DFT results

1. trigonal Bi₂STeBr₂ [P3m1], cell parameters taken from Bi₂STeCl₂: r²SCAN+D3(BJ) (remark: without LO-TO splitting) highest zone-center phonon frequency 249 cm⁻¹
2. 3R-silver indium oxide, +2% strain along [112̄0], no Poisson relaxation: PBEsol (remark: without LO-TO splitting) highest zone-center phonon frequency 588 cm⁻¹ [experiment: unstrained AgInO2 (3-layer polytype, R-3m): highest zone-centre phonon 614 cm⁻¹ (powder, Raman)]
3. monoclinic Pd₅Sn [C2/m], (010) biaxial strain, ε = -1.5%: r2SCAN (remark: without LO-TO splitting) highest zone-center phonon frequency 213 cm⁻¹
4. trigonal CaBiAsO₆ [P312]: BEEF-vdW (remark: without LO-TO splitting) highest zone-center phonon frequency 612 cm⁻¹
5. hexagonal ScCuSi [P6₃/mmc], (0001) biaxial strain, ε = +1.6%: PET-MAD-S 1.6 (machine-learned potential) (remark: without LO-TO splitting) highest zone-center phonon frequency 345 cm⁻¹
6. tetragonal Al₆As₅Sb [P4̄m2], at a pressure of 1 GPa: r2SCAN (remark: without LO-TO splitting) highest zone-center phonon frequency 391 cm⁻¹
7. cubic Cd₃GeN [Pm3̄m]: PBEsol (remark: without LO-TO splitting) highest zone-center phonon frequency 391 cm⁻¹
8. Ag2SI4 [I4/m]: r²SCAN+D3(BJ)-ATM (remark: without LO-TO splitting) highest zone-center phonon frequency 163 cm⁻¹
9. Sr2MnO2Cl2 [I4/mmm], +1.6% uniaxial strain along [001]: r2SCAN (remark: without LO-TO splitting) highest zone-center phonon frequency 497 cm⁻¹
10. rhombohedral Ga₂AlBP₄ [R3m]: r2SCAN (remark: without LO-TO splitting) highest zone-center phonon frequency 725 cm⁻¹
11. tetragonal Pd₂CuSn [I4/mmm]: r2SCAN (remark: without LO-TO splitting) highest zone-center phonon frequency 191 cm⁻¹
12. orthorhombic MgSc₂O₄ [Imma]: r2SCAN (remark: without LO-TO splitting) highest zone-center phonon frequency 704 cm⁻¹
13. orthorhombic ZrPd₃Au₂ [Cmmm], (001) biaxial strain, ε = +1%: HSE06 (remark: without LO-TO splitting) highest zone-center phonon frequency 191 cm⁻¹
14. hexagonal ordered W₀.₂₅Mo₀.₇₅Se₂ [P6̄m2], uniaxially strained by -1.5% along [112̄0]: rVV10 (remark: without LO-TO splitting) highest zone-center phonon frequency 332 cm⁻¹
15. Sr2PbSnO6 [P21/c], at 8 GPa: HSE06 (remark: without LO-TO splitting) highest zone-center phonon frequency 752 cm⁻¹
16. triclinic Cu₂TlAlSeS₃ [P1]: PET-OMAD-S+D3(BJ) (machine-learned potential) (remark: without LO-TO splitting) highest zone-center phonon frequency 425 cm⁻¹
17. monoclinic Ge₃O₄ [P2₁/c], uniaxially strained by +1.5% along [001]: r²SCAN+rVV10 (remark: without LO-TO splitting) highest zone-center phonon frequency 788 cm⁻¹
18. tetragonal ZrNiCuSi₂ [I4̄m2]: PBEsol (remark: without LO-TO splitting) highest zone-center phonon frequency 513 cm⁻¹
19. Ta₂GaC MAX phase [P6₃/mmc], uniaxially strained by +2.4% along [11̄00]: HSEsol (remark: without LO-TO splitting) highest zone-center phonon frequency 711 cm⁻¹
20. orthorhombic CaAg₂GeS₄ [I222]: PBEsol (remark: without LO-TO splitting) highest zone-center phonon frequency 382 cm⁻¹
21. hexagonal InCu [P6₃/mmc]: PBEsol (remark: without LO-TO splitting) highest zone-center phonon frequency 252 cm⁻¹
22. ferroelectric orthorhombic zirconium dioxide: r2SCAN (remark: without LO-TO splitting) highest zone-center phonon frequency 724 cm⁻¹ [experiment: ZrO2 (monoclinic, P21/c): highest zone-centre phonon 757 cm⁻¹ (highest Raman-active mode, Raman spectroscopy)]
23. Y3RhGa3Si2 [P-62m]: PBEsol (remark: without LO-TO splitting) highest zone-center phonon frequency 313 cm⁻¹
24. tetragonal AgCu₂AsTe₄ [I4̄2m], (001) plane strained biaxially by +1.6%, remaining dimensions unchanged: PET-OMAD-S (machine-learned potential) (remark: without LO-TO splitting) highest zone-center phonon frequency 187 cm⁻¹
25. orthorhombic YMnAl₂ [Cmcm]: PBEsol (remark: without LO-TO splitting) highest zone-center phonon frequency 358 cm⁻¹
26. wurtzite zinc sulphide, uniaxially strained by +1.5% along [11̄00]: PBEsol (remark: without LO-TO splitting) highest zone-center phonon frequency 335 cm⁻¹ [experiment: unstrained ZnS (F-43m): highest zone-centre phonon 278 cm⁻¹ (at 16 K, by Raman scattering)]
27. orthorhombic BeZnS₂ [Pmn2₁]: PBEsol (remark: without LO-TO splitting) highest zone-center phonon frequency 588 cm⁻¹
28. tetragonal TaNi [P4/nmm], (001) biaxial strain, ε = -0.75%: HSE06 (remark: without LO-TO splitting) highest zone-center phonon frequency 235 cm⁻¹
29. tetragonal CaAuRuSi₂ [I4̄m2]: PBEsol (remark: without LO-TO splitting) highest zone-center phonon frequency 450 cm⁻¹
30. tetragonal Zr₂TiNbGe₂ [P4̄m2]: PBEsol (remark: without LO-TO splitting) highest zone-center phonon frequency 321 cm⁻¹
31. rhombohedral ordered In₀.₂Al₀.₈P [R3m]: PET-OMat-S (machine-learned potential) (remark: without LO-TO splitting) highest zone-center phonon frequency 462 cm⁻¹
32. CaIn2Se4 [I422]: PET-OMAD-S (machine-learned potential) (remark: without LO-TO splitting) highest zone-center phonon frequency 245 cm⁻¹